DFT results

alpha-cristobalite SiO2 (at 1.5 GPa) was studied in DFT (PBEsol) (remark: without LO-TO splitting), where its highest Γ-point phonon frequency equals 1159 cm^-1. As measured, SiO2 (P41212) at ambient pressure has a highest zone-centre phonon of 1196 cm⁻¹ (powder, infrared spectroscopy).
A sheet of Ge2SSe (+2% uniaxial strain along a shortest lattice vector) was studied in DFT-LDA (remark: without LO-TO splitting), where its highest Γ-point phonon frequency equals 311 cm^-1.
Within DFT (PBEsol), Fe (Im-3m) (no spin) (remark: doubtful: it includes the strain energy of another functional's geometry) is found to have a ΔE relative to the FM-initialized calculation of 451.0 meV per Fe atom.
Within HSE03, ordered CdSe0.375Te0.625 (Pm) is found to have a calculated direct gap E_g,dir of 0.952 eV.
Within HSEsol, Ga2InAs3 (P3m1) is found to have a calculated energy band gap of 0.6 eV.
Within DFT (PBE), Pt6GeSi2 (P-62m) (+2% biaxial strain in the (0001) plane) is found to have an out-of-plane strain ε_⊥ for the (0001) orientation of -3.212 %.
Within DFT (PBEsol), MnMg3O4 (Pm-3m) (+2% biaxial strain in the (001) plane) is found to have an atomic volume of 10 Å³/atom.
colquiriite-type CrCaLiF6 (+2.25% shear strain between [1-100] and [0001]) was studied in PBEsol+U, where its largest on-site spin moment equals 2.769 μB.
A 2D slab of GeYSbSe4 was studied in HSE06@PBE, where its calculated direct gap E_g,dir equals 1.835 eV.
Within DFT (PBEsol), FePd3Cu3Al (P-4m2) is found to have a mass per unit volume of 9.451 g cm⁻³, an average nearest-neighbor distance of 2.608 Å, a cell parameter a of 3.701 Å, a unit-cell parameter c of 7.602 Å and a Cu-site bond length averaged over the 12 nearest neighbours of 2.633 Å.
Within PET-MAD-S 1.6 (machine-learned potential), Cu3PAs (P-6m2) is found to have an atomic volume of 17 Å³/atom.
Within RPBE+U, a sheet of Sr2CuO2I2 (remark: doubtful) is found to have a density of electronic states g(E) within roughly 0.2 eV on either side of the Fermi level of 0.143 states/eV per atom.
FeMnB8 (P2/m) (+0.75% shear strain between [100] and [010]) was studied in DFT (PBE), where its total magnetic moment per atom equals 0.0 μB per atom.
Within DFT (PBE), ordered Mg0.5Zn0.5Te (P3m1) is found to have a calculated energy band gap of 1.3 eV.
ordered MoSe1.25Te0.75 (P3m1) (+1.2% biaxial strain in the (0001) plane) was studied in PET-OMat-S+D3(BJ) (machine-learned potential), where its E_strained − E_unstrained equals 3.805 meV atom⁻¹ and its average of the two in-plane principal stresses (tension taken as positive) equals 2.304 GPa.
Within HSE06 hybrid DFT, AlGa5N6 (Cm) is found to have a calculated energy band gap of 3.6 eV.
Within BLYP, PbTiBa2O6 (P4/mmm) is found to have a density of electronic states g(E) within roughly 0.2 eV on either side of the Fermi level of 0.143 states/eV per atom.
Cu3Mn2 (I4/mmm) (-0.5% uniaxial strain along [100]) was studied in MACE-MPA-0 (machine-learned potential), where its atomic volume equals 13 Å³/atom.
Within DFT (PBE), NiFe5 (Cmmm) (+0.75% biaxial strain in the (001) plane) is found to have a density of electronic states g(E) within roughly 0.2 eV on either side of the Fermi level of 0.829 states/eV per atom, a spin polarization near the Fermi level of -55.42 %, a largest on-site spin moment of 2.665 μB, an E_strained − E_unstrained of 1.149 meV atom⁻¹ and an average of the two in-plane principal stresses (tension taken as positive) of 2.356 GPa.
W3NbSe6Te2 (Pm) (-0.8% uniaxial strain along [010]) was studied in PBE+D3(BJ), where its cell parameter a equals 5.841 Å, its b-axis lattice constant equals 3.345 Å, its unit-cell parameter c equals 12.99 Å, its mass per unit volume equals 8.989 g cm⁻³, its average nearest-neighbor distance equals 2.572 Å and its distance from tellurium to the closest atom in its first coordination shell equals 2.719 Å.
Within PET-OMAD-S (machine-learned potential), a 2D slab of GeBiSbTe4 (-2% biaxial strain in its plane) is found to have a lowest optical-branch frequency at the BZ center (negative for an imaginary mode) of 30.53 cm^-1.
PdPtV6 (P4/mmm) (-1% biaxial strain in the (001) plane) was studied in MACE-MPA-0 (machine-learned potential), where its E_strained − E_unstrained equals 1.245 meV atom⁻¹ and its average of the two in-plane principal stresses (tension taken as positive) equals -1.422 GPa.
Within PBE0@PBE, AlAs is found to have a calculated direct gap E_g,dir of 3.459 eV. In the lab, AlAs (F-43m) shows a smallest direct gap of 3.14 eV (zincblende, 300 K, transmission).
Within rigid-ion Morse (force field), 2H-CuAlO2 (P63/mmc) is found to have an atomic volume of 10 Å³/atom. Experiment gives it a volume of 9.99 Å³/atom (diffraction).